{"formula": "TiCuAl2", "sg": "P4/mmm", "xc": "DFT (r2SCAN)", "volume per atom [Å3/atom]": 14}
{"formula": "Fe4Pd5", "sg": "I4/mmm, No. 139", "xc": "DFT (r2SCAN)", "volume per atom [Å3/atom]": 14}
{"formula": "Sc3Fe2Si3", "sg": "Cmcm, No. 63", "xc": "DFT (r2SCAN)", "volume per atom [Å3/atom]": 16}
{"formula": "TaSn2", "sg": "Fddd", "observed": "volume 22.04 Å³/atom (diffraction)", "xc": "DFT (r2SCAN)", "volume per atom [Å3/atom]": 22}
{"formula": "Ca2Pt3Ga", "sg": "R-3m", "xc": "DFT (r2SCAN)", "volume per atom [Å3/atom]": 18}
{"formula": "half-Heusler TiPdSn", "sg": "F-43m", "xc": "hybrid DFT (HSE06)", "volume per atom [Å3/atom]": 19}
{"formula": "Fe6Ge5", "sg": "C2/m, No. 12", "xc": "r²SCAN+rVV10", "volume per atom [Å3/atom]": 13}
{"formula": "Zr8Nb7MoC16", "sg": "P-1, No. 2", "xc": "DFT (r2SCAN)", "volume per atom [Å3/atom]": 12}
{"formula": "hexagonal perovskite Ba5Nb4O15", "case": "no spin", "observed": "Ba5Nb4O15 (P-3m1): volume 14.28 Å³/atom (298 K, diffraction)", "xc": "DFT (r2SCAN)", "volume per atom [Å3/atom]": 14}
{"formula": "Ag2Nb4O11", "sg": "Cc, No. 9", "observed": "volume 12.12 Å³/atom (diffraction)", "xc": "hybrid DFT (HSE06)", "volume per atom [Å3/atom]": 12}
{"formula": "TlIn3Al8P12", "sg": "P1", "xc": "DFT (r2SCAN)", "volume per atom [Å3/atom]": 22}
{"formula": "sillenite-type Bi12TiO20", "observed": "volume 16.09 Å³/atom (293 K, diffraction)", "xc": "r²SCAN+rVV10", "volume per atom [Å3/atom]": 16}
{"formula": "HoCrO4Br", "sg": "C2/m, No. 12", "xc": "r²SCAN+rVV10", "volume per atom [Å3/atom]": 16}
{"formula": "Mg2In5", "sg": "C2/c, No. 15", "xc": "DFT (r2SCAN)", "volume per atom [Å3/atom]": 24}
{"formula": "MgInBr3", "sg": "Pnma, No. 62", "observed": "volume 28.69 Å³/atom (diffraction)", "xc": "HSE06+D3", "volume per atom [Å3/atom]": 27}
{"formula": "BiAsTeSe2", "sg": "R3m", "xc": "HSE06+D3", "volume per atom [Å3/atom]": 26}
{"formula": "Mn16O31Se", "sg": "Fmm2, No. 42", "xc": "r²SCAN+U", "volume per atom [Å3/atom]": 10}
{"formula": "ordered NaI0.2Cl0.8", "sg": "R-3m, No. 166", "xc": "DFT (r2SCAN)", "volume per atom [Å3/atom]": 24}
{"formula": "La2GdO3", "sg": "P-3m1", "xc": "hybrid DFT (HSE06)", "volume per atom [Å3/atom]": 16}
{"formula": "CaIn2P2", "sg": "P63/mmc", "observed": "volume 24.39 Å³/atom (90 K, diffraction)", "xc": "DFT (r2SCAN)", "volume per atom [Å3/atom]": 25}
{"formula": "Cu32H", "sg": "Pm-3m, No. 221", "case": "no spin", "xc": "DFT (r2SCAN)", "volume per atom [Å3/atom]": 11}
{"formula": "Ag8MnGa7O16", "sg": "C2/m, No. 12", "xc": "DFT (r2SCAN)", "volume per atom [Å3/atom]": 12}
{"formula": "CaY2S4", "sg": "Pnma, No. 62", "xc": "hybrid DFT (HSE06)", "volume per atom [Å3/atom]": 24}
{"formula": "ordered In1.75Ga0.25Se5", "sg": "Cm, No. 8", "xc": "r²SCAN+rVV10", "volume per atom [Å3/atom]": 27}
{"formula": "ThNi3Si2", "sg": "Imma, No. 74", "xc": "DFT (r2SCAN)", "volume per atom [Å3/atom]": 14}
{"formula": "LiBa2Sr", "sg": "P4mm, No. 99", "xc": "DFT (r2SCAN)", "volume per atom [Å3/atom]": 53}
{"formula": "Ba2Ir2O7", "sg": "Imm2, No. 44", "xc": "DFT (r2SCAN)", "volume per atom [Å3/atom]": 14}
{"formula": "Al32F", "sg": "P-43m, No. 215", "case": "no spin", "xc": "DFT (r2SCAN)", "volume per atom [Å3/atom]": 16}
{"formula": "RbCuMnSe2", "sg": "I-4m2, No. 119", "xc": "r²SCAN+rVV10", "volume per atom [Å3/atom]": 23}
{"formula": "ScTiSn", "sg": "I4/mmm, No. 139", "xc": "DFT (r2SCAN)", "volume per atom [Å3/atom]": 22}
{"formula": "Sr4HfSn5O16", "sg": "Cm", "xc": "r²SCANh", "volume per atom [Å3/atom]": 15}
{"formula": "InAl35As36", "sg": "P-3m1, No. 164", "case": "no spin", "xc": "DFT (r2SCAN)", "volume per atom [Å3/atom]": 18}